First-principles data

Task: estimate the HSE06@PBE result for rhombohedral GaLiAsI (112̄0) (space group R3m, No. 160) (film thickness 6.2 Å).
Answer: computed smallest direct gap 1.610 eV

Q: What does LDA give for a free-standing 2D crystal of CdI2-type iron dichloride (1L)?
A: The D(E) averaged from about 0.2 eV below to about 0.2 eV above EF is 0.823 states/eV per atom, the spin polarization P close to the Fermi level is -100 % and the max. atomic spin moment ms is 3.388 μ_B.

Q: What does PBEsol give for monoclinic copper aluminum indium oxide Cu₃AlIn₂O₆ (space group C2/m, No. 12)?
A: The volume is 12.3 Å³ per atom.

Q: What does PBEsol give for a (001) film of SiO2 (about 9 Å thick)?
A: The lattice constant a is 7.091 Å, the lattice parameter b is 7.091 Å, the average nearest-neighbor distance ⟨dNN⟩ is 1.592 Å and the thickness between the outermost atoms is 7.907 Å.

Q: What does PBEsol give for cubic cesium rubidium platinum iodide CsRbPtI₆ (space group F4̄3m, No. 216) (remark: doubtful)?
A: The hole effective mass (harmonic mean over directions) is 0.741 m_e.

Task: estimate the LDA result for L10 CuNi (110) (film thickness 3.5 Å).
Answer: work function φ 5.27 eV

Q: What does LDA give for monoclinic Te₂Se (space group C2, No. 5)?
A: The mixing energy relative to Se and Te in the P3121 structure is -12.07 meV atom⁻¹.

Q: What does LDA give for a sheet of ZrSeS?
A: The electron affinity (EA) is 5.58 eV.

Task: estimate the PBE+D3(BJ) result for 4H-stannic sulfide.
Answer: computed VBM–CBM gap 1.08 eV
In experiments on it, the band gap is 2.22 eV (4-layer polytype, optical absorption).

Q: What does PBEsol give for bcc elemental iron (110) (space group Im3̄m, No. 229) (film thickness 4.0 Å)?
A: The D(E) averaged from about 0.2 eV below to about 0.2 eV above EF is 1.213 states/eV per atom, the spin polarization P close to the Fermi level is -56.24 % and the max. atomic spin moment ms is 2.619 μ_B.

Task: estimate the r2SCAN result for substitutional Zn on the Al site in trigonal indium scandium aluminum nitride InScAlN₃ (space group P3m1, No. 156) (1 of 4 replaced).
Answer: lattice constant a 3.151 Å, cell parameter along the c axis 7.642 Å, average bond length at the dopant site (6 nearest neighbors) 2.213 Å and change in average atomic volume 1.365 %

Task: estimate the PBEsol+D3(BJ) result for hexagonal ordered GaSe₀.₅S₀.₅ (space group P6̄m2, No. 187) (remark: doubtful: it includes the strain energy of another functional's geometry).
Answer: E_form -0.60 eV/atom

Task: estimate the r2SCAN result for a neutral Si vacancy (site 2 of 2) in tetragonal ordered Sn₀.₁₂₅Si₀.₃₇₅Ge₀.₅ (space group P4̄m2, No. 115) (32-atom supercell, referenced to the pure elements) (remark: doubtful).
Answer: defect formation energy 2.87 eV

Q: What does PBE0@PBE give for TlCl (space group Fm-3m)?
A: The computed VBM–CBM gap is 4.03 eV.
In the lab, TlCl (CsCl structure, Pm-3m) shows a band gap of 3.25 eV (4.2 K, indirect, X6+ to R6-).

Q: What does r2SCAN give for a neutral Si vacancy in monoclinic ScLaSi₂O₇ (space group C2, No. 5) (33-atom supercell)?
A: The net μ_spin per cell is 2 μ_B and the max. atomic spin moment ms is 0.872 μ_B.

Q: What does r2SCAN give for LaPd2Sb2 (space group P4/nmm)?
A: The volume is 23.0 Å³ per atom.